Simulation summary

Compound  Space group  Case  observed  Theory  Remark  Computed electronic band gap [eV]
ZnHg₃SeSTe₂  Cm  -  -  r²SCAN  -  0.00
rock-salt PbTe  Fm-3m  (001) surface, 12.9 Å film  bulk PbTe (rock salt, Fm-3m): band gap = 0.19 eV (4 K, earlier experiment)  HSEsol  doubtful: the k-points may have missed a band edge, or a crossing of bands  1.58
LiH  Fm-3m  -  -  GGA-PBEsol  -  2.73
Zn₂Ag₂LaNa  Cm  -  -  GGA-PBE  -  0.00
Ta₂LuYO₈  C2  -  -  HSE  -  5.56
Na₃AsS₄ (sodium tetrathioarsenate)  P4̄2₁c  -  -  HSE06@PBE  -  2.54
gallium(III) antimonide-I  -  (110)-oriented surface, film thickness 4.4 Å  bulk GaSb (cubic, F-43m): band gap = 0.7 eV (300 K)  PBE+rVV10L  -  0.89
Ga₂Al₂P₃As  Cm  -  -  HSE06@PBE  -  2.17